{"compound": "Rb2VF2Cl4", "space_group": "C2/m", "system": "(110) surface, 11.2 Å film", "method": "HSE06 hybrid DFT", "calculated energy gap [eV]": 3.1}
{"compound": "γ-iron disilicide", "method": "WC", "electronic density of states near the Fermi level (within about 0.2 eV) [states/eV per atom]": 0.864, "mean Fermi speed [10⁵ m/s]": 4.185}
{"compound": "β-InSe", "space_group": "P63/mmc", "system": "Nb substituting for In, 1 in 16", "method": "rVV10", "remark": "doubtful: the moment doesn't fit the electron count, so bands are partly filled on this k-mesh", "calculated E_gap (HOMO-LUMO) [eV]": 0.000}
{"compound": "Hf₂NbAg", "space_group": "P4/mmm, tetragonal", "system": "point defect V_{Hf}[0], 32-atom cell", "method": "HSE06 hybrid DFT", "electronic density of states near the Fermi level (within about 0.4 eV) [states/eV per atom]": 0.797}
{"compound": "LiAgGa₂S₄", "space_group": "I4̄, tetragonal", "method": "rSCAN", "CBM effective mass [m_e]": 0.25}
{"compound": "LaZnNiGe2", "space_group": "I-4m2", "system": "(100) surface, 6.2 Å film", "method": "DFT (PBEsol)", "surface energy [J/m^2]": 1.4}
{"compound": "In₂GaP₂As", "space_group": "Pm, monoclinic", "system": "point defect V_{In}[0] (site 2 of 4), 24-atom cell", "method": "r2SCAN meta-GGA", "avg. 1NN radial relaxation around the defect (+ outward, − inward) [Å]": -0.124, "largest displacement magnitude among host-lattice atoms [Å]": 0.237}
{"compound": "LiO", "space_group": "P-6m2", "method": "HSE12", "calculated energy gap [eV]": 4.8, "experiment": "LiO (P63/mmc): optical gap = 3.0 eV (powder, 295 K, UV/Vis diffuse reflectance)"}
{"compound": "ordered MoS₀.₅SeTe₀.₅", "space_group": "Pmn2₁, orthorhombic", "system": "point defect V_{Te}[0], 24-atom cell, from the pure elements", "method": "HSE06 hybrid DFT", "remark": "doubtful: it includes the strain energy of another functional's geometry", "ΔE_f [eV]": 2.2}
{"compound": "U₂ReAl₃", "space_group": "P6₃/mmc, hexagonal", "method": "rVV10", "cell volume per atom [Å3/atom]": 19}
{"compound": "ordered In₀.₅Ga₀.₅Se₀.₅Te₀.₅", "space_group": "P6₃mc, hexagonal", "system": "isolated sheet, 1 layer", "method": "MS1", "remark": "doubtful", "ionisation energy [eV]": 5.9}
{"compound": "Y6BiSe5", "space_group": "C2/m", "system": "(010) surface, 6.1 Å film", "method": "r2SCAN+SOC", "calculated energy gap [eV]": 0.0}
{"compound": "plumbous oxide", "space_group": "P6₃mc, hexagonal", "system": "isolated sheet, 1 layer", "method": "TASK", "ionisation energy [eV]": 4.6}
{"compound": "Ba₂YbReO₆", "space_group": "Fm3̄m, cubic", "system": "point defect V_{Yb}[0], 40-atom cell, from the pure elements", "method": "mBEEF", "remark": "doubtful: it includes the strain energy of another functional's geometry", "ΔE_f [eV]": 5.1}
{"compound": "Cu3AsS4", "space_group": "I-42m", "system": "Si substituting for As, 1 in 4", "method": "r2SCAN meta-GGA", "electronic density of states near the Fermi level (within about 0.4 eV) [states/eV per atom]": 0.336}
{"compound": "Y₃TaO₇", "space_group": "Cmcm, orthorhombic", "system": "point defect Sr_{Y} (8-fold site), 1 in 12", "method": "DD-RSH-CAM", "remark": "doubtful: the cell's symmetry or starting geometry may have kept it from a lower structure", "calculated largest gap near E_F [eV]": 5.037, "calculated E_gap (HOMO-LUMO) [eV]": 0.000, "net spin magnetisation per cell [μ_B]": 1, "largest local spin magnetic moment μ_spin [μ_B]": 0.380}
{"compound": "IrAsTe", "space_group": "P213", "system": "Sb substituting for As, 1 in 8", "method": "DFT-LDA", "remark": "doubtful: it includes the strain energy of another functional's geometry", "substitutional energy [eV]": 0.4}
{"compound": "ordered Hf₀.₅Ti₀.₅As₀.₅P₀.₅", "space_group": "P6₃mc, hexagonal", "system": "point defect V_{As}[0], 32-atom cell", "method": "HLE17", "electronic density of states near the Fermi level (within about 0.4 eV) [states/eV per atom]": 0.541}
{"compound": "Sr2Au2Al", "space_group": "Fdd2", "system": "neutral O interstitial, 30-atom cell", "method": "r2SCAN+rVV10", "electronic density of states near the Fermi level (within about 0.4 eV) [states/eV per atom]": 0.482}
{"compound": "ordered GaP₀.₆As₀.₄", "space_group": "Imm2, orthorhombic", "method": "r2SCAN meta-GGA", "remark": "doubtful", "CBM effective mass [m_e]": 0.19}
{"compound": "Rb₃AuI₂", "space_group": "I4/mmm, tetragonal", "method": "SOGGA", "remark": "doubtful: it includes the strain energy of another functional's geometry", "ΔE_f [eV per atom]": -1.0}
{"compound": "Ti3Mo2", "system": "(0001) film, about 9 Å thick ({111} on the underlying cubic axes), with Nb for the outermost Ti", "method": "DFT (PBEsol)", "electronic density of states near the Fermi level (within about 0.2 eV) [states/eV per atom]": 1.285}
{"compound": "Ba₂Mg₆Sn₃(101̄0) surface", "space_group": "P6̄2m, hexagonal", "system": "7.6 Å film", "method": "MVS", "remark": "doubtful", "work function Φ [eV]": 3.1}
{"compound": "Cd₂ZnSe₃(112̄0) surface", "space_group": "P3m1, trigonal", "system": "6.3 Å film", "method": "r2SCAN+rVV10", "ionisation energy [eV]": 5.9}